hexagonal CrH [P63/mmc] by AM05 → spin moment of Cr 0.00 μB
D024 TiPd3 by vdW-DF3-opt2 → lattice constant a 5.505 Å, lattice constant c 8.992 Å; vs experimental value: a = 5.48, c = 8.96 Å (D0_24)
C14 ScMn2 by r²SCANh → net magnetic moment 0.01 μB/atom
wurtzite GaN by RPBE (remark: without LO-TO splitting) → highest zone-center phonon frequency 642 cm-1; vs experimental value: highest zone-centre phonon 692 cm⁻¹ (300 K, inelastic x-ray scattering)